Calculated properties

BEEF-vdW gives Al5 Co6 Ge1 [Cmmm, orthorhombic] a DOS within ~0.4 eV of EF of 0.499 states/eV per atom, a spin polarization near the Fermi level of 29.38 % and a largest local spin magnetic moment μ_spin of 0.333 Bohr magnetons.
DFT-r2SCAN predicts that Cd at the Cu position in Cu1 S4 Sn2 [I41/amd, tetragonal] (substituted fraction x = 1/4) has a DOS within ~0.4 eV of EF of 0.406 states/eV per atom.
In the lab, PuBi (Fm-3m) shows an ordered moment of 0.5 μB (for Pu). PBEsol+SOC gives plutonium bismuthide (PuBi) [Fm-3m, cubic] (remark: not the ground state) a DOS within ~0.4 eV of EF of 2.788 states/eV per atom, a largest local spin magnetic moment μ_spin of 4.725 Bohr magnetons and a maximum on-site orbital magnetic moment (absolute value) of 2.966 Bohr magnetons.
HSE12s gives Hf1 Se8 Ta2 Zr1 [Cm, monoclinic] a DOS within ~0.4 eV of EF of 0.327 states/eV per atom.
DFT-HSE06 predicts that Nb at the Sn position in fluorite-type PtSn2 (substituted fraction x = 1/16) has a DOS within ~0.4 eV of EF of 0.305 states/eV per atom.
DFT-r2SCAN gives the neutral Mo vacancy in Al2 Cu1 Mo1 [Cmmm, orthorhombic] (32-atom simulation cell) a DOS within ~0.4 eV of EF of 0.340 states/eV per atom.
DFT-r2SCAN predicts that Ni at the Pt position (site 5 of 6) in Pd4 Pt6 Si5 [C2, monoclinic] (substituted fraction x = 1/12) has a DOS within ~0.4 eV of EF of 0.347 states/eV per atom.
EV93 predicts that ordered Ni2Ge0.5Si0.5 [Pmn21, orthorhombic] has a DOS within ~0.4 eV of EF of 0.439 states/eV per atom.
HISS predicts that Al6 Ni5 Pt1 [Cmmm, orthorhombic] has a DOS within ~0.4 eV of EF of 0.283 states/eV per atom.
HSEsol predicts that the neutral N vacancy (next to 3 Sc and 3 Ti) in N8 Sc5 Ti3 [R-3m, rhombohedral] (32-atom simulation cell) has a DOS within ~0.4 eV of EF of 0.221 states/eV per atom.
DFT (LDA) gives Si at the C position in C1 V3 Zr3 [Fd-3m, cubic] (substituted fraction x = 1/4) a DOS within ~0.4 eV of EF of 1.276 states/eV per atom.
DFT (LDA) predicts that Ge3 Ni1 Y2 [P6/mmm, hexagonal] has a DOS within ~0.4 eV of EF of 0.387 states/eV per atom.
r²SCAN+rVV10 predicts that Fe1 P2 Ru1 [Pmc21, orthorhombic] has a DOS within ~0.4 eV of EF of 0.319 states/eV per atom, a spin polarization near the Fermi level of -42.58 % and a largest local spin magnetic moment μ_spin of 0.483 Bohr magnetons.
HSE03 gives the neutral Mg vacancy in Au2 Mg1 Sc1 [P63/mmc, hexagonal] (32-atom simulation cell) a DOS within ~0.4 eV of EF of 0.487 states/eV per atom.
DFT-HSE06 predicts that Pd at the Ru position in Al1 Ru4 Ta1 Ti2 [P4/mmm, tetragonal] (substituted fraction x = 1/16) has a DOS within ~0.4 eV of EF of 0.208 states/eV per atom.
DFT-PBEsol predicts that a neutral W-on-Mo antisite (14-fold site) in WMo [R3] (32-atom cell) has a DOS within ~0.4 eV of EF of 0.542 states/eV per atom.